Computed values

When C15 MgCu2 is calculated with r²SCAN, the average volume per atom is 14.0 Å³/atom. As measured, it has a volume of 14.42 Å³/atom (diffraction). We ran r²SCAN on BaPrInTiO6 [Pc, No. 7] and found that its ρ is 6.68 g/cm3 and its decomposition energy ΔE_d (compound minus competing phases) is 25 meV atom⁻¹. We ran r2SCAN+rVV10 on LiMoAsS [P63mc] and found that its shear modulus is 57 GPa and its Young's modulus E is 140 GPa. We ran r2SCAN+DMFT at 600 K with a fixed double counting on Co3Si5 [C2/m, No. 12] and found that its magnetic-ion share of the DMFT DOS at the gap edge where that share is smaller (0 if gapless or if a wide band sets the gap) is 0.00 %. When Pd2TiTl [Fm-3m, No. 225] is calculated with r²SCAN, the shear modulus is 18 GPa and the Young's modulus E is 51 GPa. When Lu2B4O9 [P-1, No. 2] is calculated with HSE, the calculated minimum direct energy gap is 7.80 eV. When HfZnP [P3m1, No. 156] is calculated with r2SCAN+rVV10, the formation energy per atom is -0.85 eV per atom. We ran r²SCAN on Ni2Pd2Au [I4/mmm, No. 139] and found that its shear modulus is 54 GPa and its Young's modulus E is 148 GPa. When Ti2Ni3As4 [P21/m] is calculated with r2SCAN+rVV10, the magnetic moment per atom is 0.00 μB per atom. We ran r2SCAN0 on BaV2F12 [Fd-3, No. 203] and found that its calculated minimum direct energy gap is 6.47 eV, its ρ is 1.47 g/cm3 and its decomposition energy ΔE_d (compound minus competing phases) is 50 meV atom⁻¹. When CaFeVO5 [C2/c, No. 15] is calculated with r2SCAN+U, the site magnetic moment (max.) is 3.81 Bohr magnetons, the net magnetization is 0.00 T and the energy gain of the FM state over the most stable alternative spin configuration is -157 meV per magnetic atom. We ran r²SCAN on Cr5B [I4/mmm, No. 139] and found that its site magnetic moment (max.) is 2.33 Bohr magnetons, its net magnetization is 0.00 T and its magnitude of the spin polarisation P at the Fermi energy is 0.00 %. When LiMgHfNbO6 [R3, No. 146] is calculated with r²SCAN, the ρ is 5.86 g/cm3, the decomposition energy ΔE_d (compound minus competing phases) is 55 meV atom⁻¹ and the E_coh is 6.40 eV per atom. When FeNiB [Fmmm] is calculated with r²SCAN, the site magnetic moment (max.) is 2.33 Bohr magnetons, the net magnetization is 1.10 T, the magnitude of the spin polarisation P at the Fermi energy is 50 % and the energy gain of the FM state over the most stable alternative spin configuration is 56 meV per magnetic atom. We ran r²SCAN on Ti3ON3 [I-43m, No. 217] and found that its calculated band gap is 0.00 eV. We ran r2SCANh on MoPO4 [P-1, No. 2] and found that its site magnetic moment (max.) is 1.33 Bohr magnetons and its net magnetization is 0.00 T. When SrLaCoSbO6 [Pc] is calculated with r2SCAN+U, the average volume per atom is 12.8 Å³/atom. When Fe6GaAl5 [Cmmm, No. 65] is calculated with r²SCAN, the calculated band gap is 0.00 eV. We ran r2SCAN+rVV10 on HgS [C2/c] and found that its formation energy per atom is -0.21 eV per atom. As measured, HgS (P3121) has a formation enthalpy of -58.2 kJ/mol (298 K, red form). We ran r²SCAN on Ra2PtO2 [I4/mmm] and found that its ρ is 10.23 g/cm3 and its E_coh is 4.86 eV per atom. We ran r2SCAN+rVV10 on Mn9Te2Cl16 [Pnnm, No. 58] and found that its average volume per atom is 22.5 Å³/atom. We ran r²SCAN on LiNbO3-type FeScO3 [R3c] and found that its magnetic moment per atom is 0.00 μB per atom. We ran r²SCAN on L12 Ni3Pd and found that its magnetic moment per atom is 0.68 μB per atom. Experiment gives Ni0.75Pd0.25 (alloy, Fm-3m) a saturation moment per atom of 0.59 μB. We ran r²SCAN on CaLa3Mg5 [Pm] and found that its ρ is 3.59 g/cm3, its decomposition energy ΔE_d (compound minus competing phases) is 26 meV atom⁻¹, its E_coh is 2.60 eV per atom and its DOS at the Fermi level is 0.78 per eV per atom. When Ti5Cu8Al3 [Pm-3m, No. 221] is calculated with r²SCAN, the formation energy per atom is -0.26 eV per atom. We ran r2SCAN+rVV10 on the ScZr2NbFe8(111) surface [P-4m2, No. 115] and found that its surface energy γ is 2.79 J/m^2. We ran r²SCAN on CrGa5 [P-1] and found that its formation energy per atom is 0.01 eV per atom. We ran r²SCAN on the (210) surface of CaB4O7 [Pmn21] and found that its surface energy γ is 1.21 J/m^2. We ran r²SCAN on the BaSiN2(010) surface [Cmce, No. 64] and found that its ionization potential (IP) is 1.66 eV. When Al2MoO6 [P2_1/c, No. 14] is calculated with r²SCAN, the average volume per atom is 10.4 Å³/atom. We ran r²SCAN on Be2CON2 [Pmc2_1, No. 26] and found that its ρ is 2.84 g/cm3, its decomposition energy ΔE_d (compound minus competing phases) is 25 meV atom⁻¹ and its E_coh is 5.97 eV per atom. We ran r²SCAN on Hf3CdB4 [R-3m, No. 166] and found that its shear modulus is 95.5 GPa and its Young's modulus E is 242 GPa.